- free-standing (110) slab of monoclinic (P21/c) Hf0.5Zr0.5O2 with 10 cation layers, Hf and Zr in alternate planes, bare: r2SCAN+rVV10 (remark: not checked against measurements) specific surface energy (mean of both faces) 1.81 J/m^2, relative energy with the bulk monoclinic (P21/c) phase set to zero 431.5 meV per cation, polymorph energy of the bulk from which the slab was cut, measured from the monoclinic (P21/c) bulk 0.4 meV per cation, absolute difference in E_vac between the top and bottom surfaces 0.08 eV
- amorphous ternary oxide containing gallium and zinc in a mole ratio of 1 to 2, Zn atom (bonded to 4 O; 2.86 Å from the defect) at interstitial H (charge +1; as a hydroxyl; nearest metals Zn at 2.5 Å, Zn at 2.5 Å, Zn at 2.5 Å, Zn at 2.9 Å and Ga at 2.9 Å): r2SCAN meta-GGA (remark: such values missed their lab check; a learned potential made the glass) ⁶⁷Zn quadrupolar coupling constant C_Q 12.3 MHz, quadrupole asymmetry parameter η 0.67
- CH2C(CH)OH adsorbed on Ru(0001): rev-vdW-DF2 nearest-neighbour C_ads–Ru_surf distance 2.06 Å, nearest-neighbour H_ads–Ru_surf distance 1.97 Å, longest C-H bond length in the adsorbate 1.15 Å, largest C-C bond length inside the adsorbate 1.46 Å, r(C–O) within the adsorbate 1.36 Å, r(O–H) within the adsorbate 0.98 Å
- bare W(110), reaction SiH3(NiPr2) → SiH3* + NiPr2* (SiH3(NiPr2) = (diisopropylamino)silane), 1.13 nm² cell, gas at 10 Pa: transition-state theory on optB88-vdW//r2SCAN+rVV10 (remark: r2SCAN+rVV10 missed its lab check on sticking probabilities; the product can fall back, so it assumes a further step that takes 1 s; with estimated vibrations) common logarithm of the net per-site reaction rate in s⁻¹ at 150 °C, competition from other reactions ignored -2.4, common logarithm of the net per-site reaction rate in s⁻¹ at 250 °C, competition from other reactions ignored -1.9, common logarithm of the net per-site reaction rate in s⁻¹ at 350 °C, competition from other reactions ignored -1.6, common logarithm of the net per-site reaction rate in s⁻¹ at 450 °C, competition from other reactions ignored -1.3
- Al3Zr2 [No. 43]: rev-vdW-DF2 E_form -0.53 eV/atom; vs measured: formation enthalpy = -298 kJ/mol (orthorhombic Al3Zr2 type (oF40), 298 K, solution calorimetry in liquid Al)
- conversion of H3PO4 and SiH2(SiH3)2 to P(O)(OH)2(OSiH2SiH3) and SiH4 in an aqueous medium, undissociated molecules at 1 mol/L in pure water, no explicit solvent: DLPNO-CCSD(T)/CBS//B3LYP-D4 plus ωB97M-V/SMD solvation (remark: checked against only a few measurements) ΔG_rxn at 25 °C -65.7 kJ/mol
- Al2O3 [R-3c], corundum-type structure, in biaxial tension in (0001), equal strains in the plane, free along its normal: r2SCAN meta-GGA change in volume when biaxially strained by 12% 19.4 %, change in volume when biaxially strained by 14% 23.0 %
- hydroxylated α-quartz SiO2(0001) with 9.7 geminal silanols per nm², after adsorption of 0.7 HF per nm², reaction HF(g) → HF(surface, split or whole), 1.44 nm² cell: r2SCAN+rVV10 (remark: not checked against measurements) average ΔE of reaction over the coverage range from zero to the present coverage -0.73 eV
- Ge(001)-2x1:H, reaction SiH2Cl2(g) + H* → SiHCl2* + H2(g) (exchange with a surface group; the two bonds swap partners) at a surface Ge atom, 2.56 nm² cell: r2SCAN+rVV10 (remark: not checked against measurements; a lower path may exist) transition-state energy relative to the adsorbed state 2.12 eV, relative energy of the transition state (zero = separated reactants) 1.85 eV, E_b,rev referenced to the adsorbed products 2.35 eV, max(E_j − E_i) over all states i and later states j of the reaction path, including the desorbed state 2.12 eV
- Si4O5N2 with an amorphous structure, one HF molecule, at one cell's bottleneck, in a ring of 6 Si, 3 N and 3 O atoms, centred 2.16 Å from the nearest atom of the undisturbed glass, closest contact H to N 1.48 Å: PBE0-D3(BJ) on r2SCAN+rVV10 geometries (remark: not checked against measurements; a learned potential made the glass; for the intact gas, which may also react with the glass) E_TS − E_gas for permeation (TS: highest point of the easiest path through the glass, gas: free-gas reference state) 0.71 eV, percolation barrier for diffusion through the glass, measured from the deepest site 1.28 eV
- wurtzite ZnO [P63mc], Ta on Zn's site, charge +3: r2SCAN meta-GGA q_Bader(O) averaged over 4 atoms 1.9 Å from the defect center -1.23 e, Bader atomic charge at a single O site (distance to defect centre: 2.2 Å) -1.31 e, Bader atomic charge at a single Zn site (distance to defect centre: 3.1 Å) 1.28 e, q_Bader(Zn) averaged over 2 atoms 3.2 Å from the defect center 1.28 e, q_Bader(Zn) averaged over 6 atoms 3.4 Å from the defect center 1.28 e, Bader atomic charge at a single Zn site (distance to defect centre: 3.5 Å) 1.29 e
- amorphous mixed oxide of indium, gallium and zinc in the atomic proportions 1:1:4, Zn atom (bonded to 4 O; 3.60 Å from the defect) at interstitial H (charge -1; as H on metal; nearest metals Zn at 1.7 Å, Zn at 1.8 Å, Zn at 2.4 Å, Zn at 2.6 Å and Zn at 2.6 Å): LAK on r2SCAN geometries (remark: such values missed their lab check; a learned potential made the glass; usually not the lowest form at this charge) ⁶⁷Zn quadrupolar coupling constant C_Q 12.1 MHz